Calculated properties

Compound, Space group, System, Method, Remark, Result, lab value
strontium orthogermanate, Pna2₁, Hᵢ, "r²SCAN, against HSE06's band edges", -, donor level below the CBM 1.53 eV; depth ΔE of the deepest defect level from the closer of E_c and E_v 1.53 eV; E_A − E_V 3.94 eV; defect formation energy of the +1 hydrogen interstitial at the valence band edge with respect to gaseous H₂ -2.24 eV, -
ZrCuSn(210) surface, Pnma, -, r²SCAN+rVV10, -, E_vac − E_F 4.07 eV, -
InSbSe₃, Pnma, -, G0W0 with spin-orbit coupling, -, calculated band gap 1.53 eV, band gap = 0.92 eV (optical measurement)
zinc silicate-II, -, -, HSE06, -, calculated E_g (direct) 4.81 eV, "Zn2SiO4 (willemite, R-3): band gap = 5.4 eV"
rhombohedral barium cyanamide, -, -, r2SCAN, -, hole polaron level above the VBM 1.32 eV; self-trapping energy E_ST of a hole 0.51 eV, -
Ga11CrSe30, P1, -, r²SCAN+rVV10, the magnetic order is undecided, maximum local magnetic moment 2.84 μ_B; J_s 0.03 T; ferromagnetic stabilization energy relative to the lowest competing magnetic order 0.0 meV per magnetic atom, -
magnesium metastannate(001) surface, Cmcm, -, r2SCAN, -, E_surf 1.10 J/m², -
K2Mg(CO3)2, R-3m, -, G0W0@r²SCAN, -, calculated E_g (G0W0) 8.28 eV, -
magnesium zirconate, R-3, neutral V_O, r2SCAN, -, total magnetic moment difference (cell with one vacancy minus perfect cell) 0.00 μ_B, -
CaAl2O4, Pna21, (110) surface, r2SCAN, may be polar, E_surf 1.60 J/m², -
Na₂MgPb(0001) surface, P6₃/mmc, -, r²SCAN+rVV10, -, E_vac − E_F 2.31 eV, -
Pt₇Ge(331) surface, Fm-3m, -, r2SCAN, -, E_surf 1.57 J/m², -
GaRuO₄, Cmmm, "neutral V_O, at the O-rich extreme", r2SCAN, -, formation enthalpy 2.14 eV, -
Hf3NiO, Cmcm, -, r2SCAN, -, ΔH_f -1.36 eV/atom, -
Li₃BaAg, P2₁/m, compare: mixture, RPBE against the same mixture relaxed again, -, RPBE formation energy with respect to the mixture of competing phases 25 meV/atom, -
cadmium telluromolybdate, P-42₁m, -, r²SCAN+D4, -, crystal density 5.69 g/cm³; energy above the convex hull of competing phases 1 meV/atom, "density = 5.682 g/cm³ (tetragonal, X-ray density from lattice parameters)"